First-principles data

compound	symmetry	system	theory	remark	magnetic moment [μ_B/atom]	measured
Fe2Ni	Immm	-	r2SCAN	doubtful: it relaxed to a cell whose proportions differ from the given one's by over 8%	2.17	-
MoTlBr6	Fm-3m	-	r2SCAN	-	0.12	-
CoSn	Pm-3m	at the lattice parameters of CoAl	HSE06	doubtful	0.43	-
Ba2FeMoO6	P4/mmm	-	r2SCAN	doubtful	0.40	Ba2FeMoO6 (Fm-3m): saturation moment per atom 0.37 μB (polycrystal, 8 K, SQUID magnetometry)
Ti<sub>2</sub>FeCoNi<sub>2</sub>GaAl	Pmm2	-	PBEsol	-	0.06	-
LaMnPdSb2	P4/nmm	-	HSE06	-	0.81	-
MnIr<sub>2</sub>Al<sub>3</sub>	P4/mmm	-	vdW-DF-cx	-	0.26	-
CrNi6Si	P4/mmm	-	PBEsol	-	0.24	-
CuAgIrBr<sub>6</sub>	R3	-	r2SCAN+D3(BJ)-ATM	doubtful: the smearing may have much effect on the result	0.11	-
KLuFeCl6	P312	-	TPSS	-	0.44	-
BaMn<sub>2</sub>Ge<sub>2</sub>	I4/mmm	biaxial ε<sub>∥</sub> = -1%, (001) plane	PBEsol	-	0.85	-
CoZr4N5	I4/m	spins alternating (110) planes	r2SCAN+rVV10	-	0.00	-
Fe<sub>2</sub>Co<sub>5</sub>Ni	I4/mmm	[001] axis strained uniaxially by -3%	PBEsol	-	1.67	-
L12 CrPt3	Pm-3m	-3% biaxial strain in the (110) plane	r2SCAN	-	0.73	unstrained Cr0.25Pt0.75 (Pm-3m): saturation moment per atom 0.63 μB (spontaneous magnetization)
CsMnF<sub>6</sub>	R-3m	at the lattice parameters of CsReF<sub>6</sub>	mTASK	-	0.25	-
MnFeGe<sub>2</sub>	P4/mmm	biaxial ε<sub>∥</sub> = -1.5%, (100) plane	N12	-	0.14	-
AgNi<sub>2</sub>VS<sub>4</sub>	P-42m	biaxial ε<sub>∥</sub> = -1%, (001) plane	PBEsol	-	0.20	-
MnBAsO	Pmc2<sub>1</sub>	at 12 gigapascals	HSE12	-	0.04	-
CoPt<sub>2</sub>Ni<sub>9</sub>	P-3m1	-	HSE06	-	0.91	-
Hf<sub>2</sub>CrPt	P4/mmm	-	r2SCAN	-	0.20	-
PtCo<sub>2</sub>PdNi<sub>4</sub>	Pmmm	[100] axis strained uniaxially by +1%	MS-PBEl	doubtful: the cells may be in different spin or electronic states, so their differences needn't come from the stated change	0.96	-
Zr<sub>3</sub>Co<sub>3</sub>Zn<sub>2</sub>Hg	Ama2	ordered Pm structure with 67% unlike-atom pairs	HSE06	-	0.41	-
IrCuO<sub>4</sub>	Cmmm	-	vdW-DF	-	0.02	-
Fe<sub>2</sub>Co<sub>2</sub>Pd<sub>3</sub>	R3m	biaxial ε<sub>∥</sub> = +1.6%, (0001) plane	r2SCAN	-	1.54	-
PtCo<sub>5</sub>Ni<sub>4</sub>	P3m1	-	r2SCAN	-	1.25	-
SrCaFeN2	C2/m	-	r2SCAN	-	0.00	-
LaFeC2	Cc	on the lattice of CeFeC2	HISS	-	0.36	-
CoPdNi<sub>4</sub>	C2/m	[100] axis strained uniaxially by -3%	PBEsol	-	0.76	-
GdLuO<sub>3</sub>	P6<sub>3</sub>/mmc	at the lattice parameters of GdScO<sub>3</sub>	mTASK	-	1.40	-
D022 VPt3	I4/mmm	spins alternating (001) planes	r2SCAN	-	0.00	VPt3 (I4/mmm): saturation moment per atom 0.025 μB (4.2 K, high-field magnetization to 150 kOe)
CrNi<sub>6</sub>P	P4/mmm	-	PBEsol	-	0.31	-
Co2Pt	P-3m1	-	r2SCAN	-	1.37	-